Calculated properties

At the PET-OMAD-S (machine-learned potential) level, ZrTe (P-6m2) shows a bulk modulus of 100 GPa.
According to r2SCAN+D3(BJ), WSnS4 (C2/m) has a lattice constant a of 24.58 Å, a lattice constant b of 3.363 Å, a lattice constant c of 6.237 Å, a density of 5.714 g/cm³, a mean distance to the nearest neighbour of 2.438 Å and a β of the conventional cell of 103.8 °.
At the DFT-r2SCAN level, a neutral Cu interstitial in Sn2Si5CGe6 (P1) (calculated in a cell of 28 atoms) shows a calculated gap between filled and empty levels of 0.000 eV.
According to DFT-PBEsol, the neutral Sc vacancy (site 1 of 6) in MgSc3N (P1) (30-atom cell, chemical potentials of the pure elements) has a formation energy of 3.21 eV.
At the DFT-PBEsol level, Cl substituting for S (site 1 of 3) in a sheet of TaWS3Se (1 in 18) (remark: doubtful) shows a work function of 5.49 eV.
According to DFT-PBEsol, Bi substituting for S (site 2 of 3) in Sr2SiS4 (P21/m) (1 in 16) has a calculated widest gap near the Fermi level of 1.209 eV and a calculated gap between filled and empty levels of 0.360 eV. Experiment gives Sr2SiS4 (P21/m) an optical gap of 4.35 eV (roughly, the onset of absorption, at an unstated temperature, by diffuse reflectance, on a powder).
At the PET-MAD-S 1.6 (machine-learned potential) level, Mg3PdGa (Pmmn) shows a volume of 18.7 Å³ per atom.
At the DFT-r2SCAN level, Hg substituting for In (site 1 of 2) in In2PbBr6 (R3) (1 in 8) shows a substitution energy of 2.54 eV.
According to DFT-PBEsol, RbCaCl3 (I4/mcm) has a volume of 29.3 Å³ per atom.
According to DFT-PBEsol, a neutral H interstitial in La3MnGaS7 (P63) (calculated in a cell of 24 atoms) (remark: not the ground state) has a net spin moment of the cell of 9 μB and a largest spin moment on one atom of 3.895 μB.
According to DFT-PBEsol, a (1 0 0)-oriented Au4Ag3Sn2 surface (C2/m) (13.1 Å thick) has a density of states within about 0.2 eV of the Fermi level of 0.323 states/eV per atom.
At the vdW-DF2 level, Sr2IrCo (R3m) shows a density of states within about 0.4 eV of the Fermi level of 0.877 states/eV per atom, a spin polarisation near the Fermi level of -37.47 % and a largest spin moment on one atom of 1.195 μB.